DFT results

Mg12Zn2In3Ga in P-6 was studied in r²SCAN, where its atomic volume equals 20.9 Å³/atom.
Within r²SCAN, monoclinic Ta2O5 in C2/m (biaxial ε∥ = -2.25%, (010) plane) is found to have an atomic volume of 17.0 Å³/atom. When unstrained Ta2O5 (Pmmm) is measured, the volume is 12.73 Å³/atom (diffraction).
Ni2PtCu4Al3 in P3m1 (at 8 GPa) was studied in SG4, where its atomic volume equals 13.0 Å³/atom.
Within GGA-PBEsol, trigonal Hf6PtSn in P-3 is found to have an atomic volume of 19.9 Å³/atom.
Hf2Sn2C3O in R-3m (at 15 GPa) was studied in PET-OMAD-S (machine-learned potential), where its atomic volume equals 12.0 Å³/atom.
HfGeN2O in Cc was studied in PET-MAD-S 1.6+D3(BJ) (machine-learned potential), where its atomic volume equals 16.8 Å³/atom.
hexagonal In4SnC2Se in P-6m2 was studied in PET-MAD-S 1.6 (machine-learned potential), where its atomic volume equals 19.1 Å³/atom.
Within LDA, SrSnF6 in R-3m is found to have an atomic volume of 12.8 Å³/atom.
orthorhombic BaSrPdAg3Ga4 in I2_12_12_1 (+1.5% [001] uniaxial strain) was studied in HSE, where its atomic volume equals 22.7 Å³/atom.
Within SevenNet-l3i5 (machine-learned potential), tetragonal Ca2CdH6 in I4/mmm (remark: doubtful: it relaxed to a cell whose proportions differ from the given one's by over 8%) is found to have an atomic volume of 11.6 Å³/atom.
Within PET-OMat-S (machine-learned potential), tetragonal Ti3Fe4Ga in P4/mmm is found to have an atomic volume of 12.7 Å³/atom.
orthorhombic Ca4TeSF4 in Cmmm was studied in MACE-MPA-0 (machine-learned potential), where its atomic volume equals 18.5 Å³/atom.
Within vdW-DF3-opt1, tetragonal Cu5PtNi2 in I4/mmm is found to have an atomic volume of 11.6 Å³/atom.
Within r²SCAN, monoclinic SrCaFeN2 in C2/m is found to have an atomic volume of 17.7 Å³/atom.
FrRb2SbTe4 in I-42m was studied in GGA-PBEsol, where its atomic volume equals 43.4 Å³/atom.
TaAlRu in Pmma was studied in SCAN+rVV10, where its atomic volume equals 15.2 Å³/atom.
Within GGA-PBEsol, orthorhombic PdCo3B2 in Fmm2 is found to have an atomic volume of 9.2 Å³/atom.
alpha-Ga4GeO8 in C2/m was studied in r²SCAN, where its atomic volume equals 10.9 Å³/atom. Experimentally, it has a volume of 10.84 Å³/atom (diffraction).
Within r²SCAN, rhombohedral RbClF6 in R-3m is found to have an atomic volume of 15.7 Å³/atom.
Within GGA-PBEsol, Hg2Sn4Se5Te in P3m1 is found to have an atomic volume of 25.7 Å³/atom.
hexagonal Gd3NiAl3Ge2 in P-62m was studied in MACE-MPA-0 (machine-learned potential), where its atomic volume equals 19.9 Å³/atom.
Within MACE-MPA-0 (machine-learned potential), tetragonal MnCo5Al4 in P4/mmm (at 5 GPa) is found to have an atomic volume of 11.3 Å³/atom.
Within GGA-PBEsol, tetragonal Mn2CoNi9 in P4/mmm is found to have an atomic volume of 10.7 Å³/atom.
Within GGA-PBEsol, tetragonal PuGe3 in P4/mmm is found to have an atomic volume of 18.2 Å³/atom.